At the r²SCAN+rVV10 level, Al<sub>0.75</sub>Sc<sub>0.25</sub>N with 50% cation-site Ga doping in the layered-hexagonal (h-BN-type) phase, layers held planar (zero stress, one Ga<sub>24</sub>Sc<sub>12</sub>Al<sub>12</sub>N<sub>48</sub> special quasirandom structure (SQS)) shows an a of 3.408 Å and a c lattice parameter of 4.460 Å. According to HSE06, w-AlN:Gd with Gd at 8.33% of cation sites (zero stress, one Al<sub>44</sub>Gd<sub>4</sub>N<sub>48</sub> special quasirandom structure (SQS)) (remark: not checked against measurements) has an a of 3.171 Å and a c lattice parameter of 5.030 Å. At the PBEsol level, polar orthorhombic (Pca21) ZrO<sub>2</sub> with Zn on 3.12% of the cation sites and compensating vacancies on 1.56% of the O sites ((001) film, -2% biaxial strain, one Zr<sub>31</sub>ZnO<sub>63</sub> SQS) (remark: not checked against measurements) shows an a of 5.146 Å, a cell parameter b of 4.948 Å and a c lattice parameter of 5.152 Å. According to r²SCAN+rVV10, AlN with 8.33% cation-site In doping in the layered-hexagonal (h-BN-type) phase, layers held planar (Al<sub>44</sub>In<sub>4</sub>N<sub>48</sub> SQS supercell, one configuration, coherent with wurtzite (0001) at -3% biaxial strain) (remark: not checked against measurements) has an a of 3.044 Å and a c lattice parameter of 4.984 Å. According to PBEsol, the rutile modification of TiO<sub>2</sub> ((110) film at -1% biaxial strain, space group Imma, the ideal rutile cell's axes a ≤ b) (remark: not checked against measurements) has a lattice constant a of 4.585 Å, a unit-cell edge length b of 4.585 Å, a unit cell parameter c of 2.910 Å, a cell volume per formula unit of 30.58 Å³ and a greatest deviation of any interaxial angle from 90° of 0.9 °. According to PBEsol, wz-AlN with Si and compensating vacancies on 6.25% and 2.08% of the cation lattice sites, respectively ((0001) film, +2% biaxial strain, one Al<sub>44</sub>Si<sub>3</sub>N<sub>48</sub> SQS) (remark: not checked against measurements) has an a of 3.166 Å and a c lattice parameter of 4.912 Å. At the LDA level, rutile TiO2 with 1 Al for Ti and 1 F for O in 16 formula units (lowest arrangement found, stress-free, space group Cm, the ideal rutile cell's axes a ≤ b) (remark: not checked against measurements) shows a lattice constant a of 4.544 Å, a unit-cell edge length b of 4.544 Å, a unit cell parameter c of 2.916 Å, a cell volume per formula unit of 30.11 Å³ and a greatest deviation of any interaxial angle from 90° of 0.4 °. At the r²SCAN+rVV10 level, polar orthorhombic (Pca21) HfO<sub>2</sub> with Cd on 9.38% of the cation sites and compensating vacancies on 4.69% of the O sites (zero stress, one Hf<sub>29</sub>Cd<sub>3</sub>O<sub>61</sub> special quasirandom structure (SQS)) (remark: not checked against measurements) shows an a of 5.214 Å, a cell parameter b of 5.040 Å and a c lattice parameter of 5.078 Å. At the r²SCAN+rVV10 level, the 180° domain wall on (10-10) in wurtzite Al0.583Mg0.278Ta0.139N (the zigzag inversion boundary IDB*, one random arrangement of 216 sites) shows a lattice parameter a of a single domain of 3.237 Å and a c-axis lattice constant of the single-domain state of 5.029 Å. According to PBEsol, the Ruddlesden-Popper form of Sr<sub>3</sub>Ti<sub>2</sub>O<sub>7</sub> ((001) film clamped to the lattice of SrVO3, space group Ccce, the ideal Ruddlesden-Popper cell's axes a ≤ b) (remark: not checked against measurements) has a lattice constant a of 3.811 Å, a unit-cell edge length b of 3.811 Å, a unit cell parameter c of 20.561 Å, a cell volume per formula unit of 149.27 Å³ and an average M–X–M angle between connected octahedra of 172.1 °. According to r2SCAN, polar orthorhombic (Pca21) HfO2 with Zn on 9.38% of the cation sites and compensating vacancies on 4.69% of the O sites (stress-free, one quasi-random Hf29Zn3O61 cell) (remark: not checked against measurements) has an a of 5.204 Å, a cell parameter b of 5.030 Å and a c lattice parameter of 5.065 Å. According to PBEsol, wurtzite AlN with Lu on 33.3% of the cation sites ((0001) film at -1% biaxial strain, one quasi-random Al32Lu16N48 cell) (remark: not checked against measurements) has an a of 3.284 Å and a c lattice parameter of 5.160 Å. According to LDA, polar orthorhombic (Pca21) ZrO<sub>2</sub> with Sc on 6.25% of the cation sites and compensating vacancies on 1.56% of the O sites ((001) film, -1% biaxial strain, one Zr<sub>30</sub>Sc<sub>2</sub>O<sub>63</sub> SQS) (remark: not checked against measurements) has an a of 5.149 Å, a cell parameter b of 4.965 Å and a c lattice parameter of 5.077 Å. According to RPBE, Heusler Ni<sub>2</sub>HfAl has a lattice constant a of 6.146 Å. Experiment gives Ni2HfAl (Fm-3m) a = 6.08 Å. At the PBEsol level, layered hexagonal (held flat) GaN with Sc on 25% of the cation sites (clamped to the wurtzite phase's (0001) plane at +3% biaxial strain, one quasi-random Ga36Sc12N48 cell) (remark: not checked against measurements) shows an a of 3.366 Å and a c lattice parameter of 4.662 Å. According to r²SCAN+rVV10, TiO<sub>2</sub> in the rutile structure with Si occupying 1 of the Ti sites in 8 formula units ((001) film, +2% epitaxial strain, C2 phase, parent rutile axes a ≤ b) (remark: not checked against measurements) has a lattice constant a of 4.630 Å, a unit-cell edge length b of 4.630 Å, a unit cell parameter c of 2.891 Å, a cell volume per formula unit of 30.99 Å³ and a greatest deviation of any interaxial angle from 90° of 0.2 °. At the PBEsol level, Cu3Au-type TiIr<sub>3</sub> shows a lattice constant a of 3.8331 Å. Experimentally, TiIr3 (Pm-3m) has a = 3.858 Å (AuCu3 type). At the r²SCAN+rVV10 level, w-AlN:B with B at 20.8% of cation sites (zero stress, one Al<sub>38</sub>B<sub>10</sub>N<sub>48</sub> special quasirandom structure (SQS)) (remark: not checked against measurements) shows an a of 2.996 Å and a c lattice parameter of 4.812 Å. At the LDA level, cubic zinc-blende AlN with 4.17% of the cations substituted by Li and 8.33% by Ti (zero stress, one Al<sub>42</sub>Ti<sub>4</sub>Li<sub>2</sub>N<sub>48</sub> special quasirandom structure (SQS)) (remark: not checked against measurements) shows an a of 4.366 Å. According to LDA, (In, Sb) co-doped anatase TiO<sub>2</sub> (4 In_Ti + 4 Sb_Ti in 8 f.u.) (lowest-energy config. found, stress = 0, SG I-4m2, ideal anatase axes, a ≤ b) (remark: not checked against measurements) has a lattice constant a of 3.935 Å, a unit-cell edge length b of 3.935 Å, a unit cell parameter c of 10.509 Å and a cell volume per formula unit of 40.68 Å³. At the RPBE level, Li3Tl (Fm-3m) shows a lattice constant a of 6.795 Å. Measurements on it find a = 6.671 Å (diffraction). According to r²SCAN+rVV10, rutile TiO2 with 2 Al for Ti and 2 Ta for Ti in 8 formula units (lowest arrangement found, stress-free, space group Imma, the ideal rutile cell's axes a ≤ b) (remark: not checked against measurements) has a lattice constant a of 4.577 Å, a unit-cell edge length b of 4.577 Å, a unit cell parameter c of 2.954 Å, a cell volume per formula unit of 30.94 Å³ and a greatest deviation of any interaxial angle from 90° of 0.2 °. According to r²SCAN+rVV10, the polar o-phase of ZrO<sub>2</sub> (Pca2₁) ((101) film, ε<sub>xx</sub> = ε<sub>yy</sub> = -3%) (remark: not checked against measurements) has an a of 5.271 Å, a cell parameter b of 4.909 Å and a c lattice parameter of 5.075 Å. At the r2SCAN level, wz-ZnO with Si and compensating vacancies on 2.08% and 2.08% of the cation lattice sites, respectively (zero stress, one Zn<sub>46</sub>SiO<sub>48</sub> special quasirandom structure (SQS)) (remark: not checked against measurements) shows an a of 3.234 Å and a c lattice parameter of 5.200 Å. According to PBEsol, wurtzite-structure AlN containing 16.7 at.% calcium and 16.7 at.% silicon relative to total cations ((0001) film, +3% biaxial strain, one Al<sub>32</sub>Ca<sub>8</sub>Si<sub>8</sub>N<sub>48</sub> SQS) (remark: not checked against measurements) has an a of 3.283 Å and a c lattice parameter of 4.964 Å. According to RPBE, cubic silver cadmium antimonide (AgCdSb) (No. 216) (remark: without dispersion, so weakly bound layers or chains may lie too far apart) has a lattice constant a of 6.773 Å. At the r²SCAN+rVV10 level, layered hexagonal (held flat) AlN with B on 4.17% of the cation sites (clamped to the wurtzite phase's (0001) plane at -1% biaxial strain, one quasi-random Al46B2N48 cell) (remark: not checked against measurements) shows an a of 3.052 Å and a c lattice parameter of 4.556 Å. At the PBEsol level, w-Ga<sub>0.75</sub>Sc<sub>0.25</sub>N:Al with Al at 16.7% of cation sites (zero stress, one Ga<sub>28</sub>Sc<sub>12</sub>Al<sub>8</sub>N<sub>48</sub> special quasirandom structure (SQS)) shows an a of 3.259 Å and a c lattice parameter of 5.154 Å. According to r2SCAN, w-Al<sub>0.67</sub>Sc<sub>0.33</sub>N:Lu with Lu at 8.33% of cation sites (zero stress, one Al<sub>28</sub>Sc<sub>16</sub>Lu<sub>4</sub>N<sub>48</sub> special quasirandom structure (SQS)) (remark: not checked against measurements) has an a of 3.320 Å and a c lattice parameter of 5.029 Å. At the PBEsol level, La,Gd-codoped polar orthorhombic (Pca2_1) Hf<sub>0.5</sub>Zr<sub>0.5</sub>O<sub>2</sub> with La on 3.12% and Gd on 3.12% of the cation sites and compensating vacancies on 1.56% of the O sites (zero stress, one Hf<sub>15</sub>Zr<sub>15</sub>LaGdO<sub>63</sub> special quasirandom structure (SQS)) (remark: not checked against measurements) shows an a of 5.262 Å, a cell parameter b of 5.053 Å and a c lattice parameter of 5.092 Å. According to r²SCAN+rVV10, wurtzite-structure GaN containing 16.7 at.% magnesium and 16.7 at.% titanium relative to total cations ((0001) film, -2% biaxial strain, one Ga<sub>32</sub>Mg<sub>8</sub>Ti<sub>8</sub>N<sub>48</sub> SQS) (remark: not checked against measurements) has an a of 3.164 Å and a c lattice parameter of 5.253 Å. At the r2SCAN level, w-ZnO:Be with Be at 16.7% of cation sites (zero stress, one Zn<sub>40</sub>Be<sub>8</sub>O<sub>48</sub> special quasirandom structure (SQS)) (remark: not checked against measurements) shows an a of 3.141 Å and a c lattice parameter of 5.066 Å.